compound & symmetry & system & method & remark & result & experiment \\
\hline
Ca1 O3 Ti1 & Imma, orthorhombic & keeping the CaSnO$_{3}$ lattice & HSE06 & - & calculated E$_{g}$ (direct) 3.461 eV & unstrained Ca1 O3 Ti1 (orthorhombic perovskite, Pnma): smallest direct gap 3.5 eV (Gamma-Gamma, approximate) \\
LiGaSeS & I212121 & -1.5% biaxial strain in the (001) plane & HSEsol & - & calculated E$_{g}$ (direct) 3.732 eV; strain energy 1.359 meV atom⁻¹; average in-plane normal stress (+ tensile, − compressive) -0.708 GPa & - \\
Cd3 S6 Se1 Zn4 & R3m, rhombohedral & - & r2SCAN+SOC & - & calculated E$_{g}$ (direct) 1.573 eV & - \\
Al2 Ga2 In3 P7 & R3m, rhombohedral & - & HSE06 & - & calculated E$_{g}$ (direct) 1.785 eV & - \\
wurtzite AlN & P6$_{3}$mc, hexagonal & - & HSE06 & - & calculated E$_{g}$ (direct) 5.615 eV & band gap 6.1 eV (wurtzite, 0 K) \\
Al1 Ga2 N3 & I$\bar{4}$m2, tetragonal & under 10 GPa pressure & HSE06 & - & calculated E$_{g}$ (direct) 4.122 eV & Al1 Ga2 N3 (alloy, P63mc): band gap 4.09 eV (film, photoluminescence peak) \\
Al1 In5 Sb6 & P$\bar{4}$m2, tetragonal & - & TPSSh & - & calculated E$_{g}$ (direct) 0.543 eV & - \\
CaCrO4 & I41/amd & at 10 GPa & B3LYP & - & calculated E$_{g}$ (direct) 3.876 eV & - \\
Ca1 Cu2 S4 Si1 & I$\bar{4}$2m, tetragonal & uniaxially strained by +1.6% along [100], zero transverse strain & RS-DDH & - & calculated E$_{g}$ (direct) 3.345 eV & - \\
ordered Mg$_{0.2}$Hg$_{0.2}$Zn$_{0.6}$Se & R3m, rhombohedral & keeping the MgHgZn$_{3}$S$_{5}$ lattice & HSE06 & - & calculated E$_{g}$ (direct) 1.704 eV & - \\
ordered Cd$_{0.8}$Hg$_{0.2}$S$_{0.2}$Te$_{0.8}$ & R3m, rhombohedral & - & ωB97X & doubtful: the k-mesh, or the interpolation on it, may be too coarse & calculated E$_{g}$ (direct) 6.495 eV & - \\
LiHgBr3 & C2/m & -0.5% biaxial strain in the (001) plane & r2SCAN+D3(BJ) & - & calculated E$_{g}$ (direct) 2.304 eV & - \\
Mg1 O8 S2 Sr1 & R$\bar{3}$, rhombohedral & (0001)-plane biaxial strain: +3% & HISS & - & calculated E$_{g}$ (direct) 9.221 eV; strain energy 8.038 meV atom⁻¹; average in-plane normal stress (+ tensile, − compressive) 3.498 GPa & - \\
Ca3S2Te & P-3m1 & -0.75% biaxial strain in the (0001) plane & DD-r2SCANH & - & calculated E$_{g}$ (direct) 3.385 eV & - \\
Ba1 Bi1 Se3 & C2/m, monoclinic & - & DD-PBE0+SOC & - & calculated E$_{g}$ (direct) 1.123 eV & - \\
TiRhAs & F-43m & +2% uniaxial strain along [111], other dimensions held & LAK & - & calculated E$_{g}$ (direct) 1.804 eV & - \\
In3GaO6 & R3 & - & HSE06 & - & calculated E$_{g}$ (direct) 3.089 eV & - \\
ordered In$_{0.25}$Al$_{0.75}$P & P3m1, trigonal & - & HISS & - & calculated E$_{g}$ (direct) 2.883 eV & - \\
Ga2 O7 Si2 & C2/m, monoclinic & - & HSE06 & - & calculated E$_{g}$ (direct) 5.733 eV & - \\
Bi1 F6 Fr1 & R$\bar{3}$, rhombohedral & - & r2SCANh+SOC & - & calculated E$_{g}$ (direct) 4.653 eV & - \\
Al5 Ga1 Sb6 & C222, orthorhombic & - & r2SCAN & - & calculated E$_{g}$ (direct) 1.286 eV & - \\
Ag2 S3 Si1 & Cmc2$_{1}$, orthorhombic & - & SCAN0 & - & calculated E$_{g}$ (direct) 3.738 eV & - \\
Ga1 Nb1 O6 Pb2 & P4/mmm, tetragonal & - & HSE06 & - & calculated E$_{g}$ (direct) 2.203 eV & - \\
B1 CdO & - & - & HISS & - & calculated E$_{g}$ (direct) 3.402 eV & smallest direct gap 2.35 eV (rocksalt, direct optical gap) \\